Calculated properties

formula	symmetry	system	theory	remark	result	measured
B3 AlP	-	(110) surface plane, d_slab = 9.7 Å	PW91	-	ionization potential 5.61 eV	-
GaAlAs2	P1	neutral Ga vacancy (site 3 of 3), 36-atom cell	PBE+D3(BJ)	doubtful	total spin magnetic moment of the cell 0.385 μB; highest spin moment of any atom 0.116 μB	-
FeNi	P6̄m2	(112̄0) surface plane, d_slab = 8.8 Å	EAM (force field)	-	specific surface energy 1.88 J/m^2	-
Zr2S2SeTe	Pm	sheet, 1 layer	DFT (LDA)	doubtful: it includes the strain energy of another functional's geometry	heat of formation -1.35 eV atom⁻¹	-
K5NaSb2O8	P2	-	DFT-PBEsol	-	V/N 15.9 A^3/atom	-
Al₂PAs	P4̄m2	selenium on the arsenic site, 1 of 8 replaced	DFT-PBE	-	lattice parameter a 3.956 Å; c lattice constant 5.644 Å; ⟨d_NN⟩ (dopant site, 4-fold coordination) 2.565 Å; volumetric strain based on volume per atom -0.310 %	-
BaTiO₃	Amm2	iron on the titanium site, 1-in-6 doping, with +0.5% equibiaxial strain parallel to (001)	DFT-PBE	-	total spin magnetic moment of the cell 3.999 μB; highest spin moment of any atom 3.052 μB	-
delta-AuSn	-	-	DFT-PBE	-	V/N 24.1 A^3/atom	volume = 22.35 Å³/atom (diffraction)
graphite (C)	P6₃/mmc	-	rev-vdW-DF2	-	V/N 8.7 A^3/atom	volume = 8.82 Å³/atom (diffraction)
NbSiC₂	R3m	neutral vacant carbon site (next to 3 Nb and 1 Si), 28-site supercell	DFT-r2SCAN	-	mean outward NN displacement Δr around the defect 0.019 Å; displacement d_max of the most displaced host atom 0.477 Å	-
BaSrTi₂O₆	Fm3̄m	-	PBEsol+U	doubtful: the cell and its end members may not have kept one structure	enthalpy of mixing ΔH_mix from the I4/mcm end members SrTiO₃ and BaTiO₃ 6.830 meV per atom	-
trigonal Li₂ZrF₆	-	-	DFT-PBEsol	-	heat of formation -3.44 eV atom⁻¹	-
PbNi₃SnS₂	R3̄m	copper on the lead site, 1 of 4 replaced	DFT-PBE	-	ΔE_sub 1.07 eV	-
InTe	P6₃/mmc	2D form, 2-layer stack	r²SCAN+rVV10	-	hole effective mass (harmonic mean over directions) 2.002 m0	-
ZrGeTe₄	Cmc2₁	(110) surface plane, d_slab = 11.5 Å	HSE06@PBE	-	calculated band gap 0.94 eV	ZrGeTe4 (Cmc21): optical gap = 0.5 eV (roughly, an indirect gap, at room temperature, from a Tauc plot, on bulk flakes)
Hf₃TiS₈	P3̄m1	2D form, 3-layer stack	DFT (LDA)	-	ionization potential 6.33 eV	-
Hf₃Ge₂	P4/mbm	(100) surface plane, d_slab = 14.2 Å	PET-OMAD-S (machine-learned potential)	-	specific surface energy 2.16 J/m^2	-
Li₄Ag₂InBi	R3m	(112̄0) surface plane, d_slab = 7.0 Å	MACE-MPA-0 (machine-learned potential)	-	specific surface energy 0.53 J/m^2	-
ZrTa2C3	P-3m1	W substituting for Ta, 1 in 8	optB88-vdW	-	electronic DOS in a window of about ±0.4 eV centered on the Fermi energy 0.308 states/eV per atom	-
CuO	P4₂/mmc	(101) surface plane, d_slab = 10.1 Å	DFT-r2SCAN	doubtful: it includes the strain energy of another functional's geometry	specific surface energy 0.81 J/m^2	-
MoReS2Te2	Cm	sheet, 1 layer	PBE+D3(BJ)	-	heat of formation -0.28 eV atom⁻¹	-
Mo₉B₅P	C2/m	large pair separation	DFT (LDA)	-	electronic DOS in a window of about ±0.4 eV centered on the Fermi energy 0.601 states/eV per atom	-
CdMgS₂	P3m1	indium on the cadmium site, 1 of 9 replaced	DFT-PBE	-	calculated largest energy gap near the Fermi level 1.936 eV; calculated energy of the lowest unoccupied state relative to the highest occupied state 0.000 eV	-
W₂MoGe₂Si₄	Cm	aluminum on the silicon site (next to 2 Ge, 3 Mo, 3 Si and 2 W), 1 of 12 replaced	DFT-PBEsol	-	lattice parameter a 8.605 Å; unit-cell parameter b 3.233 Å; c lattice constant 9.714 Å; ⟨d_NN⟩ (dopant site, 10-fold coordination) 2.652 Å; volumetric strain based on volume per atom 0.532 %	-
NaLiY₂Se₄	C2/m	-	DFT-PBE	doubtful: it includes the strain energy of another functional's geometry	heat of formation -1.72 eV atom⁻¹	-
Mg₂Sn₂As₃	R3m	(112̄0) surface plane, d_slab = 8.1 Å	DFT (LDA)	-	ionization potential 4.71 eV	-
H-phase Ti₂AlC	-	(112̄0) surface plane, d_slab = 6.1 Å	DFT-PBEsol	-	electronic DOS in a window of about ±0.2 eV centered on the Fermi energy 0.729 states/eV per atom	-
WMoC2S2	Cm	(010) surface, 5.6 Å film	DFT-PBE	-	work function 5.30 eV	-
CoPtNi	P3m1	-	DFT-PBEsol	-	lattice parameter a 2.616 Å; c lattice constant 6.211 Å; volumetric mass density 14.10 g cm⁻³; mean nearest-neighbour distance 2.481 Å; minimum nearest-neighbour distance 2.413 Å	-
IrPt₂Ni₅Si₈	Pm	neutral platinum on the nickel site (site 4 of 5), pure-element reservoirs, 32-atom supercell	DFT (LDA)	doubtful: it includes the strain energy of another functional's geometry	energy of formation -0.26 eV	-
TiMoSi₄	P2/c	-	DFT-PBEsol	-	V/N 13.5 A^3/atom	-
MgZnO₂	P4/mmm	(110) surface plane, d_slab = 6.4 Å	DFT-PBEsol	-	specific surface energy 0.87 J/m^2	-